According to r2SCAN+rVV10, boron nitride in P6̄m2 (at 2 GPa) has a V/N of 8.4 Å3/atom. As measured, BN (F-43m) at ambient pressure has a volume of 5.91 Å³/atom (diffraction).
At the r²SCAN level, NiAg₂ in Immm shows an enthalpy of formation of 0.25 eV/atom.
According to PBE, Pb₂HfTiO₆ in P4/mmm has a directionally averaged hole effective mass (harmonic mean) of 0.437 m₀.
At the PBEsol level, Ag₂InSn in P3m1 (+1% biaxial strain in the (0001) plane) shows a strain energy per atom of 0.952 meV/atom and a mean in-plane stress (negative in compression) of 0.813 GPa.
According to PW91, NiAs-type molybdenum mononitride (+2.25% biaxial strain in the (11-20) plane, other dimensions held) has an average DOS within approximately ±0.2 eV of the Fermi level of 0.527 states/eV per atom and a ⟨vF⟩ of 6.362 10⁵ m/s.
At the r²SCAN level, W₂IrPt in Pmm2 (-2.25% biaxial strain in the (100) plane) shows a longest Pt–neighbour distance in the first coordination sphere of 2.805 Å and a lattice strain Δd/d0 of the (100) planes of 1.706 %.
At the LDA level, Hf₂CAs in R3̄m shows a V/N of 15.2 Å3/atom.
According to LDA, HfZrN₂ in P6̄m2 (-1.6% biaxial strain in the (0001) plane) (remark: doubtful) has a ⟨vF⟩ of 5.018 10⁵ m/s.
According to revPBE, Cd₂Mg₃Se₂Te₃ in Cm has an electron effective mass m* of 0.15 m₀.
According to MACE-MPA-0 (machine-learned potential), MoPdSi in F4̄3m has a longitudinal sound velocity vl (polycrystalline) of 5.588 km s⁻¹, a vt (polycrystal) of 2.437 km s⁻¹ and a Debye temperature from elastic constants of 322.5 K.
At the LDA level, Co₂PF in R3̄m shows an average DOS within approximately ±0.2 eV of the Fermi level of 0.686 states/eV per atom and a ⟨vF⟩ of 2.725 10⁵ m/s.
At the MACE-MPA-0 (machine-learned potential) level, Ga₂AlAs₃ in Cm shows a lowest optical phonon frequency at Γ (imaginary shown as negative) of 56.37 1/cm.
According to PBEsol, Ta₄Ge₃C in Pm has an enthalpy of formation of 0.14 eV/atom.
According to rigid-ion Morse (force field), Ba₂ZrTiO₆ in P4/mmm (-0.8% uniaxial strain along [001]) has a V/N of 13.7 Å3/atom.
According to SevenNet-0 (machine-learned potential), AuAgIn in P63/mmc has a lowest optical phonon frequency at Γ (imaginary shown as negative) of -31.83 1/cm.
At the MACE-MPA-0 (machine-learned potential) level, Fe₆CoPt in P4/mmm (-2% uniaxial strain along [110]) shows a strain energy per atom of 2.075 meV/atom and a uniaxial normal stress (compression negative) of -2.752 GPa.
According to PET-MAD-S 1.6 (machine-learned potential), Ag2NiSn in F-43m (-1% uniaxial strain along [001]) has a V/N of 16.4 Å3/atom.
According to HSE06, Ba2BiVO6 in P4/mmm has a highest spin moment of any atom of 0.782 μ_B.
At the LDA level, Ti₂W₂Cu in Cm (+2% uniaxial strain along [010]) shows a calculated band gap Eg of 0.00 eV.
At the r²SCAN level, a sheet of VSSe shows a CBM depth below vacuum of 5.44 eV.
According to PBE, CuAu-ordered Ga₂AsP (+3% biaxial strain in the (001) plane) has a V/N of 23.0 Å3/atom.
According to SevenNet-0 (machine-learned potential), CuGaSn₂O₆ in R3 has a V/N of 11.8 Å3/atom.
At the PBE+U level, Eu3Co6Al2 in Im-3m shows a unit cell dimension a of 9.086 Å.
According to PBEsol, CuMn2S4 in Fd-3m (at 1.5 GPa) has a V/N of 15.5 Å3/atom.